Computed values

compound, symmetry, case, theory, remark, result, expt.
rhombohedral AlIn4P2As3(11-20) surface, R3m, 6.4 Å slab, DFT (r2SCAN), doubtful: it includes the strain energy of another functional's geometry, specific surface energy 0.67 J/m2, -
rhombohedral AlGa2InSb4(11-20) surface, R3m, 6.6 Å slab, DFT (r2SCAN), -, calculated bandgap 0.31 eV, -
hexagonal CoMn(11-20) surface, P-6m2, 6.1 Å slab, WC, doubtful, work function Φ 4.19 eV, -
trigonal Cd2EuAs2, P-3m1, -, DFT-PBEsol, -, largest local spin magnetic moment μ_spin 6.777 μB, -
indium antimonide-I, -, -, DFT (LDA), -, mean atomic volume 33.2 Å³/atom, volume 34.12 Å³/atom (diffraction)
trigonal WTaS4, P-3m1, "substitutional Nb on the Ta site (Nb_Ta), 1 of 6 replaced", PET-OMAD-S (machine-learned potential), doubtful: it includes the strain energy of another functional's geometry, substitution energy E_sub -0.02 eV, -
MgSn2O3, Cmme, "sheet, 1 layer", PBE+D3(BJ), -, cleavage energy 0.36 J/m2, -
orthorhombic ZnMgGeS4, Imma, -, DFT (LDA), doubtful: it includes the strain energy of another functional's geometry, ΔEf -0.73 eV atom⁻¹, -